HISS run on LaGe (space group P21/m) finished: volume = 26.9 A^3/atom; vs observed: LaGe (Cmcm): volume 26.46 Å³/atom (diffraction)
r2SCAN+rVV10 run on Ti3Pt4 (space group I4/mmm) finished: volume = 15.7 A^3/atom
r2SCAN meta-GGA run on LuScO4 (space group Cm) finished: volume = 11.4 A^3/atom
optB88-vdW run on Sr3AuN (space group Pm-3m) finished: volume = 27.4 A^3/atom
DFT (PBEsol) run on Cd2STe (space group P-4m2), +3.6% uniaxial strain along [100] finished: volume = 29.4 A^3/atom
PBEsol+D3(BJ) run on Mg2HgN2 (space group I4/mmm) finished: volume = 12.4 A^3/atom
optB86b-vdW run on Ti2WIn (space group P4/mmm), +1% uniaxial strain along [110] finished: volume = 17.3 A^3/atom
r2SCAN+D3(BJ)-ATM run on RbKAgAs (space group P21/m) finished: volume = 30.6 A^3/atom
PET-OMat-S (machine-learned potential) run on Cd4HgSSe4 (space group R3m) finished: volume = 29.3 A^3/atom
GFN1-xTB (tight binding) run on Si4GeSn3 (space group Pmm2) finished: volume = 25.7 A^3/atom
Tersoff (force field) run on Ge5Si (space group I-4m2), +0.8% biaxial strain in the (001) plane finished: volume = 22.4 A^3/atom
AM05 run on CuInSiSe4 (space group I-4) finished: volume = 25.2 A^3/atom
DFT-LDA run on Sc2S3 (scandium(III) sulfide) (space group C2/m), -2.25% uniaxial strain along [010] finished: volume = 19.7 A^3/atom
HISS run on AlB2-type calcium disilicide, at 5 GPa finished: volume = 18.8 A^3/atom; vs observed: CaSi2 (P-3m1) at ambient pressure: volume 22.25 Å³/atom (diffraction)
r2SCAN meta-GGA run on ZnPbO3 (space group R-3) finished: volume = 12.3 A^3/atom
r2SCAN+SOC run on LaNi2As2 (space group P-3m1) finished: volume = 18.9 A^3/atom